DFT results

crystal, symmetry, method, volume [Å³ per atom], measured
orthorhombic Sc2SeS2, Fddd, r2SCAN+rVV10, 22.0, -
monoclinic CoCe2Si2, C2/m, r2SCAN, 20.1, -
rhombohedral Cu3K3P2, R-3m, r2SCAN, 23.1, volume 23.53 Å³/atom (diffraction)
Sc6SbSe5, C2/m, PBEsol, 20.4, -